crystal, space group, case, measured, method, remark, calculated band gap [eV]
Br3F, Cmc21, -, -, rVV10, -, 1.06
NaLi2KI4, I-42m, -, -, DD-RSH-CAM, -, 6.51
MgAg2Cu, I4/mmm, -, -, hybrid DFT (HSE06), -, 0.00
TeS, P1, "-3% biaxial strain in the (001) plane, other dimensions held", -, DFT-PBEsol, -, 0.47
KCa2InBr6, R3, -, -, rMS-RPBEl, -, 4.10
RuFeP4, P2/m, -, -, hybrid DFT (HSE06), -, 1.13
Ag2CdSiSe4, I-42m, "+1% uniaxial strain along [001], other dimensions held", -, B3LYP+SOC, -, 1.42
LaYO3, P-3m1, -, -, revM06, -, 7.30
CTe2, Pa-3, at 6 GPa, -, HSE06+D3(BJ), -, 0.27
ScIrGa5, P4/mmm, -, -, HISS, -, 0.00
A15 Nb3Rh, -, "+2% biaxial strain in the (111) plane, other dimensions held", "unstrained Nb3Rh (Pm-3n): band gap = 0 eV (a metal, no gap)", MS1, -, 0.00
B3N2P, C222, at 1.5 GPa, -, mTASK, -, 1.94
Mg5ZnO6, P4/mmm, -, -, MVS, -, 3.94
MoPt2S6, C2/m, -, -, DFT (r2SCAN), -, 0.00
Ta2Ti2MoP5, P-6m2, -, -, DFT-PBEsol, -, 0.00
Pb2Sn2SSe3, Pmm2, -1.5% uniaxial strain along [010], -, DFT (r2SCAN), doubtful: the gap is so narrow that the bands may be crossed or inverted, 0.06
BaAg2Sn2, I4/mmm, +0.75% biaxial strain in the (100) plane, -, TM, -, 0.00
Fe2PtPd, P4/mmm, -, -, TPSS, -, 0.00
Zr4C2TeSe, P-6m2, -, -, DFT (r2SCAN), -, 0.00
SnSiSSe3, P3m1, on the lattice of SnGeSSe3, -, r2SCAN+D3(BJ), -, 0.80
NaIn2I3, Immm, -3% biaxial strain in the (010) plane, -, DFT (r2SCAN), -, 1.69
InGaB2N4, I-42m, "+1.6% uniaxial strain along [001], other dimensions held", -, DFT (r2SCAN), -, 2.19
IrCuAl4, C2/m, -, -, HISS, -, 0.00
Rb2Na2MgZn3P4, Fmm2, -, -, r2SCAN50, -, 3.38
Cs2Rb2Au2AsP, Pm, -, -, hybrid DFT (HSE06), -, 1.64
F, Cmce, at 1 GPa, -, HSE06+D3, -, 6.42
Ti3Ta2NbC6, P-3m1, -, -, HSE12+SOC, -, 0.00
GaTe, R-3m, -0.75% uniaxial strain along [11-20], unstrained GaTe (C2/m): band gap = 1.66 eV (298 K), HSE06+D3(BJ), -, 0.51
MgAu2S4, I41/a, -, -, hybrid DFT (HSE06), -, 1.41
GaAl3PAs3, R3m, -, -, DD-r2SCANH, -, 2.32
W8Hg, I4/mmm, on the lattice of Ta8Hg, -, hybrid DFT (HSE06), -, 0.00
ZrGa2, Cmcm, -, -, LAK, -, 0.00